Calculated properties

## In2AlP2As in P3m1, trigonal
r²SCAN results
calculated minimum direct energy gap: 0.927 eV

## Sc2AlN3 in C2/m, monoclinic
GGA-PBE results
calculated minimum direct energy gap: 0.628 eV

## Na2Cd3Te4 in P-43m, cubic, on the lattice of Na2Mg3Te4
DFT-LDA results
calculated minimum direct energy gap: 0.885 eV

## Hf2ZrS6 in R-3, +2% biaxial strain in the (0001) plane, other dimensions held
HSE06@PBE results
calculated minimum direct energy gap: 2.562 eV

## CsPbFBr2 in P4/mmm, -1.5% uniaxial strain along [110]
PBE0@PBE results
calculated minimum direct energy gap: 2.962 eV

## Ge3Si3N8 in Imm2, orthorhombic
DFT-LDA results
calculated minimum direct energy gap: 1.975 eV

## HfZrTi2O8 in Pm, monoclinic, +1.6% biaxial strain in the (001) plane
GGA-PBE results
calculated minimum direct energy gap: 3.331 eV

## α-Si3N4 in P31c, trigonal, -1.5% biaxial strain in the (11-20) plane
WC results
calculated minimum direct energy gap: 4.382 eV
observed: unstrained Si3N4 (P31c): optical gap = 5.6 eV (powder, diffuse reflectance edge)

## SrCaZrTiO6 in P-42c, tetragonal, +1% uniaxial strain along [001]
DFT-LDA results
calculated minimum direct energy gap: 2.827 eV

## Bi2S3 in R-3m, +2% uniaxial strain along [11-20]
DFT-LDA results
calculated minimum direct energy gap: 0.352 eV
observed: Bi2S3 (Pnma): smallest direct gap = 1.7 eV (electrodeposited film)

## HfSi2O6 in C222, orthorhombic
HSE06@PBE results
calculated minimum direct energy gap: 6.903 eV

## TlBiS2 in R-3m, rhombohedral, at 1.5 GPa
BLYP results
calculated minimum direct energy gap: 0.560 eV
observed: TlBiS2 (R-3m) at ambient pressure: band gap = 0.4 eV